At the PET-MAD-S 1.6 (machine-learned potential) level, Ga3AlP4 (P-43m) shows an average volume per atom of 20 Å^3/atom.
According to DFT-PBEsol, B2 CaTl has an average volume per atom of 28 Å^3/atom. Measurements on it find a volume of 28.47 Å³/atom (diffraction).
At the PET-OMAD-S (machine-learned potential) level, TiCuAl (I4mm, #107) shows an average volume per atom of 14 Å^3/atom.
According to DFT-PBE, NaCl-type cesium hydride has an average volume per atom of 33 Å^3/atom. As measured, it has a volume of 32.40 Å³/atom (diffraction).
At the DFT (LDA) level, Ga2AlAs3 (P3m1) shows an average volume per atom of 22 Å^3/atom.
According to DFT-PBEsol, rocksalt hafnium nitride has an average volume per atom of 11 Å^3/atom. When it is measured, the volume is 11.53 Å³/atom (diffraction).
At the optB86b-vdW level, rutile tin dioxide (under biaxial strain of +1.5% in the (001) plane) shows an average volume per atom of 13 Å^3/atom. Measurements on unstrained SnO2 (P42/mnm) find a volume of 11.92 Å³/atom (diffraction).
According to EAM (force field), B2 MgAu (Pm-3m) (-1.6% uniaxial strain along [001]) has an average volume per atom of 19 Å^3/atom. As measured, unstrained MgAu (Pm-3m) has a volume of 17.31 Å³/atom (diffraction).
At the PET-MAD-S 1.6+D3(BJ) (machine-learned potential) level, zincblende cadmium telluride (F4̄3m, #216) (at 4 GPa) shows an average volume per atom of 32 Å^3/atom. Experimentally, CdTe (F-43m) at ambient pressure has a volume of 34.01 Å³/atom (diffraction).
According to PET-OMAD-S (machine-learned potential), C15 LaRu2 (Fd-3m) has an average volume per atom of 18 Å^3/atom. Experiment gives LaRu2 (Fd-3m) a volume of 19.05 Å³/atom (diffraction).
At the BKS (force field) level, quartz (silica) (P3₁21, #152) (under biaxial strain of -1% in the (0001) plane) shows an average volume per atom of 13 Å^3/atom. In the lab, unstrained SiO2 (P3121) shows a volume of 12.56 Å³/atom (diffraction).
According to DFT-r2SCAN, antifluorite rubidium sulfide (+2.25% [001] uniaxial strain) has an average volume per atom of 40 Å^3/atom. As measured, unstrained Rb2S (Fm-3m) has a volume of 37.31 Å³/atom (diffraction).
At the DFT-PBE level, cubic boron arsenide (at 10 GPa) shows an average volume per atom of 13 Å^3/atom. Experimentally, BAs (F-43m) at ambient pressure has a volume of 13.63 Å³/atom (diffraction).
According to DFT-r2SCAN, SrMg2N2 (P-3m1) (+0.8% biaxial strain in the (0001) plane) has an average volume per atom of 15 Å^3/atom.
At the DFT-PBEsol level, bcc lithium (under biaxial strain of -1.5% in the (111) plane) shows an average volume per atom of 20 Å^3/atom. In experiments on unstrained Li (Im-3m), the volume is 21.05 Å³/atom (20 K, diffraction).
According to PET-OMAD-S+D3(BJ) (machine-learned potential), hexagonal zinc telluride (P6₃mc, #186) (+1.6% [0001] uniaxial strain) has an average volume per atom of 27 Å^3/atom. Experiment gives unstrained ZnTe (P63mc) a volume of 27.59 Å³/atom (diffraction).